Calculated properties

Compound, Symmetry, System, lab value, Functional, Calculated minimum direct band gap [eV]
MgCd2Zn3O6 (100) surface, C2, t_film = 15.2 Å, -, DFT (PBE), 0.861
Si (110) surface, -, 5.8 Å film with H-terminated surfaces, "bulk Si (crystalline silicon, Fd-3m): smallest direct gap = 3.35 eV (E0' transition)", SCAN, 1.785
HgSe, P3221, -, HgSe (F-43m): band gap = 0.0 eV (zero-gap material), HSE06@PBE, 1.580
1T-HfSe2, P-3m1, "two-dimensional (2D) nanosheet, 3 ML", "bulk HfSe2 (1T, P-3m1): smallest direct gap = 2.02 eV (reflectivity)", DFT (PBE), 1.301
Sn3Se2Te (100) surface, Immm, t_film = 4.4 Å, -, DFT (PBE), 0.751
Sb2SeTe2, R3m, "sheet, 1 layer", "bulk Sb2SeTe2 (R-3m): band gap = 0.34 eV (296 K, optical transmission)", hybrid DFT (HSE06), 1.236
In3GaTe2Se2 (100) surface, C2, t_film = 8.2 Å, -, hybrid DFT (HSE06), 1.482
Hg3S2Te (11-20) surface, P3m1, t_film = 6.4 Å, -, DFT-LDA, 0.715
TaNbO5, Pmn21, "(100) surface, 9.6 Å film", -, revTPSS, 2.232
GaAlS3, C2/m, -, -, DFT (PBEsol), 1.238
Na3As-type Na3Sb (0001) surface, -, t_film = 9.5 Å, "Na3Sb (hexagonal, Na3As type, P63/mmc): band gap = 1.1 eV (n-type)", HSE06@PBE, 1.126
WMoTe4, Pmma, "two-dimensional (2D) nanosheet, thickness 1 layer", -, DFT-LDA, 1.110